DFT results

orthorhombic O1 Sb4 Sc5 [Immm] by r2SCAN meta-GGA → ΔHf -1.28 eV/atom
rock salt AlN, uniaxial ε_[001] = +1.5%, ε⊥ = 0 by HSE06 hybrid DFT → mean NN distance 2.015 Å, shortest center-to-vertex distance in the Al coordination polyhedron 2.015 Å, d_max from Al to its first coordination shell 2.046 Å
Hf4ScGaN2 [P-6m2] by r2SCAN meta-GGA → ΔHf -1.14 eV/atom
Li2Ba2PBi [P-6m2] by PET-OMat-S (machine-learned potential) → ΔHf -0.83 eV/atom
A-site-ordered perovskite YV4Cu3O12 by r2SCAN meta-GGA → lattice parameter a 7.289 Å, density ρ 5.790 g/cc, mean NN distance 1.962 Å [experiment: a = 7.288 Å (polycrystal)]
rhombohedral S3 Se3 Sn1 Zr2 [R3] by HSE06+D3(BJ) → theoretical minimum vertical band gap 1.591 eV, median of the optical transition energies 4.506 eV
hexagonal Pt1 Sn1 U1 [P-62m], uniaxial ε_[1-100] = +1.5%, ε⊥ = 0 by r2SCAN meta-GGA → magnetization M 1.01 Bohr magnetons per atom
alpha-TeVO4 by SCAN → magnetization M 0.17 Bohr magnetons per atom
tetragonal Ag1 Bi1 Sr2 [P4/mmm], initial structure: P4/mmm, variant 1 by GGA-PBEsol (remark: without LO-TO splitting) → top zone-centre optical mode 116 cm-1
orthorhombic Hf1 Pb2 S4 [Pbam] by HSE06 hybrid DFT → theoretical E_gap 2.01 eV
NpCuPO [P4/nmm], +1.6% uniaxial strain along [001] by GGA-PBEsol → mean strain normal to the load axis -0.480 %
trigonal Be1 Cd1 Pb2 Te4 [P3m1] by GGA-PBEsol → me* 0.56 m0